NbVO5 (P21/m) was studied in HSE06+D3, where its theoretical band gap equals 3.4 eV.
Within hybrid DFT (HSE06), the Au1 In1 Zr1(112̄0) surface (P6₃mc) (9.1 Å film) is found to have a theoretical band gap of 0.0 eV.
Within hybrid DFT (HSE06), the Nb3 Pd1(010) surface (Cmmm) (8.7 Å film) is found to have a theoretical band gap of 0.0 eV.
Within DFT (LDA), a thin film exposing the (001) face of Au1 Bi1 O2 (about 12 Å thick (on the ordered crystal's own axes), with Sb for the outermost Bi) is found to have a theoretical band gap of 1.4 eV.
4Hb-tantalum disulfide (P6₃/mmc) was studied in HSE06+D3(BJ), where its theoretical band gap equals 0.0 eV.
Within HISS, a thin film exposing the (010) face of Mo2 Nb3 W1 (about 8 Å thick ({100} on the underlying tetragonal axes)) is found to have a theoretical band gap of 0.0 eV.
Within HSE12s, the Na2 Pt1 Te2(010) surface (Cmc2₁) (11.4 Å film) is found to have a theoretical band gap of 1.2 eV.
the Ge1 Pt1 Zr2(010) surface (P2₁/m) (3.9 Å film) was studied in HISS+SOC, where its theoretical band gap equals 0.0 eV.
Within DFT (r2SCAN), the F8 Mg1 Y2(001) surface (C2/m) (12.9 Å film) is found to have a theoretical band gap of 7.3 eV.
the Al1 Pd2 Y2(101) surface (P4/mbm) (11.7 Å film) was studied in hybrid DFT (HSE06), where its theoretical band gap equals 0.0 eV.
The (100) surface of Lu2Cu2In (P4/mbm) (7.2 Å film) was studied in hybrid DFT (HSE06), where its theoretical band gap equals 0.0 eV.
the Rh4 Sc1 Zn1 Zr2(112̄0) surface (R3̄m) (9.0 Å film) was studied in hybrid DFT (HSE06), where its theoretical band gap equals 0.0 eV.
the dicalcium plumbide(100) surface (Pnma) (7.4 Å film) was studied in HSEsol, where its theoretical band gap equals 0.5 eV. When bulk Ca2Pb (Pnma) is measured, the band gap is 0.46 eV (temperature dependence of resistivity).
Within r²SCAN+D3(BJ), As1 Sb1 Se4 (Cm) is found to have a theoretical band gap of 0.8 eV.
Within DFT (PBEsol), the In1 N1 Zr2(112̄0) surface (R3̄m) (4.9 Å film) is found to have a theoretical band gap of 0.0 eV.
Within hybrid DFT (HSE06), the (110) surface of ScTe (P4/nmm) (8.4 Å film) is found to have a theoretical band gap of 0.0 eV.